Simulation summary

According to MEAM (force field), Fe2Mn5Ni7 in P4/mmm has an average volume per atom of 11.7 Å3/atom.
According to MACE-MPA-0 (machine-learned potential), MnNiV2O7 in C2 (remark: not the ground state) has an average volume per atom of 12.8 Å3/atom.
According to DFT-r2SCAN, Au2FeIn in Pmmm (under uniaxial strain of +3% in the [100] direction) has an average volume per atom of 17.4 Å3/atom.
According to DFT-PBEsol, MgAu2In in Fm-3m has an average volume per atom of 18.3 Å3/atom.
At the DFT-PBEsol level, AsIn4NP2 in Pm shows an average volume per atom of 23.1 Å3/atom.
According to LAK, BaCaSbBr in R-3m has an average volume per atom of 40.0 Å3/atom.
At the DFT-PBEsol level, Re3V4 in R-3m shows an average volume per atom of 13.5 Å3/atom.
At the PET-MAD-S 1.6+D3(BJ) (machine-learned potential) level, AgBr3Fr4 in Cmmm (remark: doubtful: it relaxed to a cell whose proportions differ from the given one's by over 8%) shows an average volume per atom of 48.3 Å3/atom.
According to DFT-r2SCAN, Rh5Ta in Cmmm (biaxial ε∥ = +0.5%, (010) plane) has an average volume per atom of 14.3 Å3/atom.
In experiments on unstrained Al4CoU (P-62m), the volume is 16.61 Å³/atom (293 K, diffraction). At the DFT-r2SCAN level, Al4CoU in P-62m (under uniaxial strain of +1% in the [0001] direction) (remark: doubtful) shows an average volume per atom of 16.5 Å3/atom.
At the DFT-HSE06 level, BaSrLaTaO6 in Cm (-1.5% uniaxial strain along [001]) shows an average volume per atom of 15.5 Å3/atom.
According to rev-vdW-DF2, GeIrPtSi in Pm (biaxial ε∥ = -0.75%, (010) plane) has an average volume per atom of 15.5 Å3/atom.
According to DFT-PBEsol, Au4Cu2Li3 in C2/m has an average volume per atom of 14.4 Å3/atom.
According to MS-B86bl, AlIn6P5Sb2 in R3m (biaxial ε∥ = +1.2%, (0001) plane) has an average volume per atom of 28.4 Å3/atom.
When unstrained VCo3 (P6/mmm) is measured, the volume is 11.21 Å³/atom (diffraction). At the PET-OMat-S (machine-learned potential) level, VCo3 in P63/mmc (-1.5% biaxial strain in the (0001) plane) shows an average volume per atom of 10.6 Å3/atom.
At the DFT-PBEsol level, Pt5Yb in P6/mmm (under uniaxial strain of +2.4% in the [0001] direction) shows an average volume per atom of 17.8 Å3/atom.